| Compound | Space group | System | Functional | Remark | Result | experiment |
|---|---|---|---|---|---|---|
| trigonal In2GaP2As | P3m1 | - | PBEsol | - | heat of formation -0.22 eV atom⁻¹ | - |
| trigonal Ta-Re compound Ta3Re7 | P3m1 | at 6 GPa | PBEsol | - | volume per atom 15.3 Å³ per atom | - |
| rock-salt HfN | Fm-3m | - | PBEsol | - | K0 294 GPa | bulk modulus 260 GPa |
| orthorhombic scandium aluminum nitride (Sc2AlN3) | Immm | +6.75% shear strain between [001] and [100] | PET-OMAD-S (machine-learned potential) | - | lowest zone-centre optic mode frequency (negative when imaginary) 110.7 1/cm | - |
| SiGeF8 | C2/m | - | r²SCAN+rVV10 | doubtful: it relaxed to a cell whose proportions differ from the given one's by over 8% | heat of formation -2.90 eV atom⁻¹ | - |
| hcp Tm | P63/mmc | -2% uniaxial strain along [11-20] | PBEsol | - | lattice parameter c 5.766 Å; ρ 9.143 g/cc; mean nearest-neighbour distance 3.449 Å; shortest Tm–neighbor distance in the first coordination shell 3.449 Å; maximum first-shell Tm–neighbour separation r_max 3.538 Å; ⟨ε⊥⟩ 0.664 % | unstrained Tm (P63/mmc): density 9.32 g/cm³; unstrained Tm (hcp, P63/mmc): a = 3.537, c = 5.564 Å (polycrystal, 293 K, X-ray diffraction) |
| hexagonal Na3Sb | P6_3/mmc | +1.6% biaxial strain in the (0001) plane | GLLB-SC | - | calculated band-gap energy 1.86 eV | unstrained Na3Sb (α, P63/mmc): band gap 1.1 eV |
| tetragonal strontium hafnium titanium oxide (Sr2HfTiO6) | P4/mmm | on the lattice of Sr2HfZrO6 | PBEsol | - | mean nearest-neighbour distance 2.186 Å; average distance from the Ti site to its 6 nearest neighbors 2.029 Å | - |
| orthorhombic SiS2 | - | at 2 GPa | PBE+D3(BJ) | - | maximum first-shell Si–neighbour separation r_max 2.131 Å; volumetric strain -9.934 % | - |
| rhombohedral hafnium chloride (HfCl3) | R-3 | - | rev-vdW-DF2 | - | heat of formation -1.81 eV atom⁻¹ | HfCl3 (phase not stated): formation enthalpy -195 kcal/mol (298 K) |
| InGaSSe | - | 2D sheet, +2% uniaxial strain along a shortest lattice vector | PBE | - | hole conductivity effective mass (directional harmonic mean) 0.305 m_e; ΔE vs. the undeformed cell 1.951 meV per atom; uniaxial stress (tension positive) 1.062 N/m | - |
| rhombohedral chromium aluminum vanadium selenide (Cr2AlVSe6) | R3 | - | PBEsol | - | volume per atom 19.5 Å³ per atom | - |
| orthorhombic ordered Ge0.5Si0.5O2 | Cmmm | -1% biaxial strain in the (100) plane | GW (G₀W₀@PBE) | - | calculated smallest direct gap 5.884 eV | - |
| Pb4C3Ge | Amm2 | -2% biaxial strain in the (010) plane | BLYP | - | volume per atom 24.1 Å³ per atom | - |
| β′-AuZn | - | +2% biaxial strain in the (001) plane | PBEsol | - | volume per atom 15.4 Å³ per atom | unstrained AuZn (Pm-3m): volume 15.58 Å³/atom (diffraction) |
| rhombohedral molybdenum nickel telluride (Mo6NiTe8) | R-3 | - | PBEsol | - | ρ 8.120 g/cc; mean nearest-neighbour distance 2.651 Å; a-axis length 10.07 Å; lattice parameter c 11.57 Å; average distance from the Te site to its 4 nearest neighbors 2.733 Å | - |